Computed values

Zn4CBr4 (I4/mmm); PET-OMat-S (machine-learned potential); formation energy per atom -0.02 eV atom⁻¹
perovskite TiFeO3 (Pnma); SevenNet-l3i5 (machine-learned potential) (remark: not the ground state); V/N 10.4 Å3/atom; vs measured: TiFeO3 (R-3): volume = 10.53 Å³/atom (diffraction)
HfTiSe4 (Pc); SevenNet-0 (machine-learned potential); bulk modulus B0 64 GPa
Mn2La2O3Se2 (I4/mmm), -3% [100] uniaxial strain, lateral dimensions fixed; DFT-LDA; calculated minimum direct band gap 0.576 eV
gamma-Si3N4, (001) in-plane biaxial strain of +0.5%; DFT (PBEsol); ΔE vs. the undeformed cell 0.731 meV per atom; average in-plane stress (tensile positive) 2.892 GPa
rhombohedral BaTiO3 (R3m), +1.5% biaxial strain in the (0001) plane; DFT (PBEsol); a-axis lattice constant 5.743 Å; length of lattice vector c 6.924 Å; ρ_calc 5.874 g/cm³; mean distance to the closest neighbouring atom 2.057 Å; minimum first-shell coordination distance d_min of Ba 2.773 Å; longest Ba–neighbour distance in the first coordination sphere 2.914 Å; vs measured: unstrained BaTiO3 (P4mm): density = 6 g/cm³ (300 K); unstrained BaTiO3 (R3m): a = 5.655, c = 6.955 Å (diffraction)
Co6MoTa (P4/mmm), (001) in-plane biaxial strain of +3%; DFT (PBE); a-axis lattice constant 3.717 Å; length of lattice vector c 7.020 Å; ρ_calc 10.79 g/cm³; mean distance to the closest neighbouring atom 2.539 Å; minimum first-shell coordination distance d_min of Ta 2.592 Å; longest Ta–neighbour distance in the first coordination sphere 2.629 Å
ZnS (P3m1), (0001) in-plane biaxial strain of -3.6%; r2SCAN meta-GGA; a-axis lattice constant 3.672 Å; length of lattice vector c 25.48 Å; ρ_calc 4.351 g/cm³; mean distance to the closest neighbouring atom 2.291 Å; minimum first-shell coordination distance d_min of S 2.291 Å; longest S–neighbour distance in the first coordination sphere 2.318 Å; vs measured: unstrained ZnS (wurtzite, P63mc): density = 4.088 g/cm³